Pt3Zn (P4/mmm, no. 123) by r²SCAN → resistivity times mean free path, ρλ (in the basal plane) 6.063 10⁻¹⁶ Ω m², resistivity times mean free path, ρλ (along c) 12.62 10⁻¹⁶ Ω m²
InGa3TiSb5 (R3m, no. 160) by PBEsol+DMFT → largest lasting moment of a d shell in the paramagnet 0.899 μB, largest instantaneous moment of a d shell 1.741 μB, mass enhancement of the quasiparticles 1.710
Pb4CGe3 (Amm2, no. 38) by PBEsol (remark: without LO-TO splitting) → highest zone-center phonon frequency 725 cm⁻¹
LiZr3 (Cmcm, no. 63) by r²SCAN → lowest optical phonon at the zone centre (negative if imaginary) 28.89 cm⁻¹
In3Ga2AsSb4 (R3m, no. 160) by HISS+SOC (remark: doubtful: the gap is so narrow that the bands may be inverted) → hole mass (harmonic mean over directions) 0.057 m_e
BeSnSb2 (I-42d, no. 122) by r²SCAN → density 5.454 g/cm³, mean distance to the nearest neighbour 2.561 Å, lattice constant a 6.084 Å, lattice constant c 12.21 Å, mean distance from the Sb site to its 2 nearest neighbours 2.471 Å
NbCrN (P4/nmm, no. 129) by LAK → density of states within about 0.2 eV of the Fermi level 0.365 states/eV per atom
Sr2OTe (P4/nmm, no. 129) by GLLB-SC → calculated smallest direct gap 4.147 eV
NiLi (Pm-3m, no. 221) by HSE06 → volume 10.9 Å³ per atom
ZrAgSn (F-43m, no. 216) by PET-OMat-S (machine-learned potential) → volume 23.1 Å³ per atom
CaS3 (Aea2, no. 41), ε_biax = -1.5% in the (001) plane by LDA → energy relative to the unstrained cell 2.756 meV/atom, mean in-plane stress, positive in tension -1.343 GPa
SnPb3Ge2Si2 (C2, no. 5) by PET-OMAD-S (machine-learned potential) → transverse speed of sound in a polycrystal 1.690 km/s, elastic Debye temperature 182.4 K
K3ClBr2 (P-3m1, no. 164), 0.5 GPa by PET-MAD-S 1.6 (machine-learned potential) → volume 33.4 Å³ per atom
MgHg2Se3 (Cmc21) by GLLB-SC → calculated band gap 1.06 eV
HgSe (P3_221, no. 154), -0.75% [1-100] uniaxial strain by SevenNet-l3i5 (machine-learned potential) (remark: without LO-TO splitting) → highest zone-center phonon frequency 216 cm⁻¹ [experiment: unstrained HgSe (F-43m): highest zone-centre phonon = 133 cm⁻¹ (90 K, Raman scattering)]
TaNb2C2 (P4/mbm, no. 127) by r²SCAN → density of states within about 0.4 eV of the Fermi level 0.418 states/eV per atom, highest zone-centre vibration of the computed cell 550.8 cm⁻¹, energy of mixing from Nb3C2 and Ta3C2 in the P4/mbm structure -9.073 meV/atom
Cs2SiS3 (C2/m), -2.25% uniaxial strain along [010] by HSE06 → calculated band gap 4.02 eV
Ti2Al2CN (Imm2, no. 44) by SG4 → volume 12.0 Å³ per atom
MgZn3Te2SSe (Amm2, no. 38) by r²SCAN → density 4.739 g/cm³, mean distance to the nearest neighbour 2.485 Å, lattice constant a 4.200 Å, lattice constant b 8.311 Å, lattice constant c 11.78 Å, mean distance from S to its 4 nearest neighbours 2.426 Å
RhAgCu4 (P4/mmm) by PBEsol (remark: without LO-TO splitting) → highest zone-center phonon frequency 251 cm⁻¹
ZrCuSiAs-type LaZnAsO (P4/nmm) by optB88-vdW+U → volume 19.1 Å³ per atom
CaMn3O6 (R3, no. 146) by TPSS → net magnetic moment 0.10 μB per atom
BeCdSe2 (Pmn2_1, no. 31) by PBEsol (remark: doubtful) → hole mass (harmonic mean over directions) 0.712 m_e
Ga4GeO4 (I-4, no. 82) by SCAN+rVV10 → volume 15.5 Å³ per atom
Sn4Si5Ge (Imm2) by LDA (remark: doubtful: it includes the strain energy of another functional's geometry) → energy of mixing from Sn2Si3 and Sn2Ge3 in the Imm2 structure 3.715 meV/atom
MnPd2Pt (P4/mmm, no. 123) by HSE06 (remark: without LO-TO splitting) → highest zone-center phonon frequency 217 cm⁻¹
ordered Mo0.5W0.5O2 (P-42_1m, no. 113) by r2SCAN-L → density of states within about 0.4 eV of the Fermi level 0.272 states/eV per atom
VPd2Zn (Cmmm, no. 65) by r²SCAN → lattice constant a 3.881 Å, lattice constant b 3.893 Å, lattice constant c 7.363 Å, density 9.828 g/cm³, mean distance to the nearest neighbour 2.669 Å, mean distance from Zn to its 12 nearest neighbours 2.693 Å
Sc6Co3In2Ga (Cmmm, no. 65) by r²SCAN (remark: doubtful) → transverse speed of sound in a polycrystal 3.099 km/s, elastic Debye temperature 386.9 K
NbIr2 (I4/mmm, no. 139) by r²SCAN → formation energy -0.20 eV per atom
SnSi2Ge3N8 (Pm, no. 6) by HSE06 → hole mass (harmonic mean over directions) 1.369 m_e, shear modulus (Hill average) 82.61 GPa, Young's modulus (Hill average) 218.3 GPa, highest zone-centre vibration of the computed cell 1022 cm⁻¹, energy of mixing from SnSi5N8 and SnGe5N8 in the Pm structure -2.954 meV/atom, Poisson's ratio (Hill average) 0.322
LaAg3Si (I4mm) by PET-OMat-S (machine-learned potential) → formation energy -0.29 eV per atom